Calculated properties

Cs2RbInF4 (P2/m) / PBEsol / E_f -2.35 eV atom⁻¹
MgNZr₃ (Pm3̄m) / LAK / E_f -0.77 eV atom⁻¹
N₃NbTa₂ (Ima2) / PBEsol / E_f -1.34 eV atom⁻¹
AgAuHfZr (P4mm) / PBEsol / E_f -0.37 eV atom⁻¹
quartz-type germanium dioxide / LDA (remark: doubtful: it includes the strain energy of another functional's geometry) / E_f -1.84 eV atom⁻¹ [measured: formation enthalpy -550 kJ/mol (298 K, thermochemical tables)]
N₅Ta₂V₃ (P6̄m2) / r2SCAN / E_f -1.29 eV atom⁻¹
Cs₂S₂Se (Cmc2₁) / r²SCAN+D3(BJ)-ATM / E_f -1.06 eV atom⁻¹
MgCd4S5 (I-4) / PBEsol / E_f -0.80 eV atom⁻¹
H6O2ICl (R3m) / vdW-DF-C09 (remark: doubtful: it relaxed to a cell whose proportions differ from the given one's by over 8%) / E_f -0.96 eV atom⁻¹
ordered GaP₀.₅As₀.₂₅Sb₀.₂₅ (Pmm2) / PBEsol / E_f -0.27 eV atom⁻¹
Li₂TiF₆ (lithium hexafluorotitanate) (Fm3̄m) / vdW-DF2 / E_f -3.22 eV atom⁻¹
Ca2Mg4Te3S3 (C2/m) / r2SCAN / E_f -1.52 eV atom⁻¹
Ti3MoCN (Imm2) / r2SCAN / E_f -0.91 eV atom⁻¹
C₂F₆O₆Se₂Zn (R3̄) / LDA (remark: doubtful: it includes the strain energy of another functional's geometry) / E_f -1.31 eV atom⁻¹
Mg3Y6Cu2Ni (Cmmm) / r2SCAN / E_f -0.20 eV atom⁻¹
In2PSb (Cm) / rSCAN (remark: doubtful: it includes the strain energy of another functional's geometry) / E_f -0.28 eV atom⁻¹